Simulation summary

| Crystal | Symmetry | Case | Theory | Result | expt. |
|---|---|---|---|---|---|
| BaPb2Bi2 | R-3m | (0001) surface | r2SCAN+rVV10 | surface formation energy 0.28 J m-2 | - |
| Zn2V4O9 | No. 15 | - | r2SCAN+U | calculated min. direct gap 1.22 eV | - |
| Ba2Cd2Bi3 | No. 12 | - | r2SCAN+rVV10 | calculated E_gap 0.00 eV | - |
| CuAu-I-type GaSb0.5As0.5 | - | element: Sb | PBEsol, harmonic | DFT-PBEsol per-axis ⟨u²⟩^(1/2) of Sb at T = 298 K 0.0979 Å | - |
| lithium aluminum diselenide | No. 33 | - | G0W0 with spin-orbit coupling | calculated E_gap 4.91 eV | band gap = 3.6 eV (powder, optical band gap) |
| Sc2Zr2N3 | No. 12 | - | DFT (r2SCAN) | r2SCAN square-wire resistivity ρ (w = 8 nm, T = 300 K, any SOC correction included) 62.8 μΩ-cm; r2SCAN Drude scattering time τ of electrons at 300 K, including any SOC correction 13.6 fs; Ziman resistivity ρe-ph at T = 77 K (r²SCAN plus SOC correction, if any) 3.02 μΩ-cm; Drude plasma frequency from r2SCAN, SOC-corrected where applicable 3.03 eV; temperature coefficient of the phonon-limited resistivity at 300 K 0.442 % per K; ratio of worst-direction to best-direction resistivity in r2SCAN, after any SOC correction 1.39 | - |
| strontium niobium gallium silicate | No. 150 | - | DD-r2SCANH with spin-orbit coupling | minimum direct energy gap less the fundamental gap with the dielectric-dependent hybrid DD-r²SCANH 0.08 eV | - |
| In3Se4 | R-3m | - | isotropic Eliashberg theory in PBEsol | isotropic Eliashberg Tc 0.3 K | - |
| sodalite-type Ca4Al6O12S | No. 217 | - | DFT (r2SCAN) | density ρ 2.47 g/cm3; ΔE vs. competing phases 11 meV per atom; atomisation energy per atom 6.15 eV per atom | - |
| YPtIn4 | Cmcm | - | DFT (r2SCAN) | ΔHf -0.60 eV per atom | - |
| Sc4SiN3 (10-11) surface | No. 194 | - | DFT (r2SCAN) | surface formation energy 1.69 J m-2 | - |
| CaVF5 | No. 15 | - | DFT (r2SCAN) | ΔHf -3.71 eV per atom | - |